{"formula": "Hf5BN4", "sg": "I4/m, #87", "xc": "r2SCAN meta-GGA", "root mean square atomic displacement (Hf, ∥ c, 298 K) [Å]": 0.052, "u_rms,⊥c(Hf, 298 K) [Å]": 0.052, "root mean square atomic displacement (B, ∥ c, 298 K) [Å]": 0.057, "u_rms,⊥c(B, 298 K) [Å]": 0.058, "root mean square atomic displacement (N, ∥ c, 298 K) [Å]": 0.061, "u_rms,⊥c(N, 298 K) [Å]": 0.061}
{"formula": "In5Bi3S12", "sg": "C2/m, #12", "case": "hole-type charge carriers", "xc": "HSE06 + SOC", "thermoelectric power at 900 K and a carrier density of 1e+18 cm⁻³ [μV/K]": 726, "thermoelectric power at 900 K and a carrier density of 1e+19 cm⁻³ [μV/K]": 527, "thermoelectric power at 900 K and a carrier density of 1e+20 cm⁻³ [μV/K]": 329, "thermoelectric power at 900 K and a carrier density of 1e+21 cm⁻³ [μV/K]": 136}
{"formula": "Y2O2(O2)", "sg": "C2/m", "xc": "r2SCAN meta-GGA", "average frequency weighted by the Y partial VDOS [cm⁻¹]": 198, "average frequency weighted by the O partial VDOS [cm⁻¹]": 418}
{"formula": "Ca3InP3", "sg": "Pnma", "xc": "r2SCAN meta-GGA", "phonon free energy Fph(50 K) [meV per atom]": 35, "phonon free energy Fph(100 K) [meV per atom]": 32, "phonon free energy Fph(200 K) [meV per atom]": 15, "phonon free energy Fph(298 K) [meV per atom]": -12, "phonon free energy Fph(600 K) [meV per atom]": -137, "phonon free energy Fph(1000 K) [meV per atom]": -362}
{"formula": "double perovskite LaNaCs2Cl6", "observed": "formation enthalpy -2391 kJ/mol (ideal cryolite (elpasolite), cubic, single crystal, 298 K, solution calorimetry with thermochemical cycle)", "xc": "r²SCAN+rVV10", "enthalpy of formation [eV/atom]": -2.53}
{"formula": "ZnRb2GeSe4", "sg": "I-42m, #121", "xc": "r²SCAN+rVV10", "remark": "without LO-TO splitting", "highest Γ-point phonon frequency [cm⁻¹]": 284}
{"formula": "YFeF5", "sg": "C2/c", "xc": "r²SCAN+U", "remark": "without LO-TO splitting", "highest Γ-point phonon frequency [cm⁻¹]": 542}
{"formula": "VAlIn2O6", "sg": "R3, #146", "case": "calculated at 600 K", "xc": "r²SCAN+U", "cubic anharmonic force as a percentage of the harmonic force at classical thermal displacements": 20, "percentage of the inverse lifetime of heat-carrying phonons due to four-phonon collisions": 7, "percentage of κ_lat carried by phonon coherences": 16}
{"formula": "SnFeCo2O6", "sg": "R3, #146", "xc": "r²SCAN+U", "root-mean-square displacement of Co along one axis at 0 K [Å]": 0.036, "root-mean-square displacement of Fe along one axis at 0 K [Å]": 0.038, "root-mean-square displacement of Sn along one axis at 0 K [Å]": 0.030, "root-mean-square displacement of O along one axis at 0 K [Å]": 0.051}
{"formula": "PbPdF4", "sg": "I4/mcm", "xc": "r2SCAN meta-GGA", "root-mean-square displacement of Pb along one axis at 298 K [Å]": 0.104, "root-mean-square displacement of Pd along one axis at 298 K [Å]": 0.097, "root-mean-square displacement of F along one axis at 298 K [Å]": 0.136}
{"formula": "ordered HgSn0.5Si0.5P2", "sg": "I-4, #82", "xc": "r2SCAN meta-GGA", "phonon free energy Fph(50 K) [meV per atom]": 40, "phonon free energy Fph(100 K) [meV per atom]": 35, "phonon free energy Fph(200 K) [meV per atom]": 15, "phonon free energy Fph(298 K) [meV per atom]": -14, "phonon free energy Fph(600 K) [meV per atom]": -144, "phonon free energy Fph(1000 K) [meV per atom]": -375}
{"formula": "Mn3OF5", "sg": "C2/m, #12", "case": "calculated at 600 K", "xc": "r²SCAN+U", "cubic anharmonic force as a percentage of the harmonic force at classical thermal displacements": 29, "percentage of the inverse lifetime of heat-carrying phonons due to four-phonon collisions": 19, "percentage of κ_lat carried by phonon coherences": 31}